SrNi2Si2 in I4/mmm | MS0 | formation energy: -0.4 eV per atom
monoclinic silver metaborate (AgBO2) in C2/m | N12 | electron effective mass: 0.74 electron masses
CuO in P42/mmc | BLYP | formation energy: -0.7 eV per atom; vs experiment: CuO (monoclinic, C2/c): formation enthalpy -157.3 kJ/mol
cubic CdAu2Sc in Fm-3m, in the unit cell of CeAu2Cd | PBEsol | density of states within about 0.2 eV of the Fermi level: 0.619 states/eV per atom | mean Fermi velocity: 6.243 10⁵ m/s
orthorhombic MgLi2Br4 in Cmmm | HSE06 | lattice constant a: 7.825 Å | lattice constant b: 11.05 Å | lattice constant c: 3.863 Å | density: 3.558 g/cm³ | mean distance to the nearest neighbour: 2.692 Å | shortest distance from Li to its first shell of neighbours: 2.751 Å; vs experiment: a = 7.779, b = 11.043, c = 3.865 Å (318 K, neutron powder diffraction, on the paper's own axes)
orthorhombic HgLiRbTe2 in Cmme | HLE17 | computed band gap: 1.9 eV
rhombohedral In2LaNaBr6 in R3 | HSE06 | computed band gap: 4.2 eV
cubic AlLa3O in Pm-3m, +1.12% shear, axes [110] and [001] | r2SCAN | mean distance to the nearest neighbour: 2.725 Å | shortest distance from O to its first shell of neighbours: 2.519 Å | longest distance from O to its first shell of neighbours: 2.519 Å
monoclinic La8Se3S9 in Pm | MACE-MPA-0+D3(BJ) (machine-learned potential) | volume: 25 Å³ per atom
anti-NiAs-type niobium mononitride, ε_[0001] = -0.8%, uniaxial | PBEsol | resistivity times mean free path, ρλ (in the basal plane): 22.83 10⁻¹⁶ Ω m² | resistivity times mean free path, ρλ (along c): 15.42 10⁻¹⁶ Ω m² | energy relative to the unstrained cell: 1.203 meV/atom | uniaxial stress, positive in tension: -4.648 GPa
α-arsenic(III) selenide, +2.25% equibiaxial strain in (010) | HSE12 | computed smallest direct gap: 2.523 eV; vs experiment: unstrained As2Se3 (phase not stated): smallest direct gap 2.0 eV (single crystal, 300 K, optical absorption)
cubic RuWTa2 in F-43m | TM | volume: 16 Å³ per atom
monoclinic SnAg4Au in Pm | PBEsol | volume: 18 Å³ per atom
orthorhombic MgCa3O4 in Cmmm, ε_[001] = +0.8%, uniaxial | rigid-ion Morse (force field) | energy relative to the unstrained cell: 0.360 meV/atom | uniaxial stress, positive in tension: 1.129 GPa
tetragonal CuSiP2 in I-42d | LDA (remark: doubtful: it includes the strain energy of another functional's geometry) | formation energy: -0.1 eV per atom
La2PtAg3 in Pmm2 | PET-OMat-S (machine-learned potential) | highest zone-centre vibration of the computed cell: 164.3 cm⁻¹
rhombohedral Pb3Mg2S5 in R-3m, ε_[1-100] = +1%, uniaxial | HSE06 | computed band gap: 0.8 eV
cubic InNi3 in Pm-3m | PBEsol | magnetic moment: 0.2 μB per atom
ZrAgAl in P-6m2, +0.75% uniaxial strain along [0001] | r2SCAN | volume: 19 Å³ per atom
macedonite (lead titanium oxide), ε_[100] = -3.6%, uniaxial | PBEsol | computed band gap: 1.7 eV
monoclinic NbTaGa2O8 in P2 | SevenNet-0+D3(BJ) (machine-learned potential) | volume: 11 Å³ per atom
Ca2CdSO6 in R-3 | CHGNet 0.3.0+D3(BJ) (machine-learned potential) | volume: 12 Å³ per atom
orthorhombic SrRa3O4 in Cmmm | PBEsol | bulk modulus: 73 GPa
cubic VCo in Pm-3m | HSE06 (remark: without LO-TO splitting) | highest zone-center phonon: 262 cm⁻¹